DFT results

* KScS2 [P-3m1, no. 164]: HSE minimum optical phonon frequency ω_min at the Γ point (imaginary modes negative) 96.45 cm⁻¹
* LiNb3O8 [Cm]: r²SCAN ε_s 28.7; vs experimental value: LiNb3O8 (P21/c): static permittivity = 34 (ceramic, at microwave frequency)
* Zr8In [I4/mmm]: r²SCAN DOS within ~0.2 eV of E_F 1.037 states/eV per atom
* TaNi2 [I4/mmm]: LDA ΔE_f -0.36 eV/atom
* silver tetrachloroaurate [C2/c, no. 15], +1% biaxial strain parallel to (001): r²SCAN+D3(BJ) E(ε) − E(0) 0.235 meV per atom, average in-plane stress (tensile positive) 0.153 GPa
* Mg3BN3 [P4/mmm], -0.8% biaxial strain in the (001) plane: MACE-MPA-0 (machine-learned potential) atomic volume 10.8 Å³/atom; vs experimental value: unstrained Mg3BN3 (P63/mmc): volume = 12.46 Å³/atom (diffraction)
* Cd6SSe4Te [P3m1]: vdW-DF-C09 (remark: doubtful: the gap is so narrow that the bands may be crossed or inverted) calculated direct band gap 0.035 eV
* VNi6Bi [P4/mmm, no. 123], ε_biax = -3% in the (001) plane, all other strains zero: N12 E(ε) − E(0) 30.13 meV per atom, average in-plane stress (tensile positive) -14.21 GPa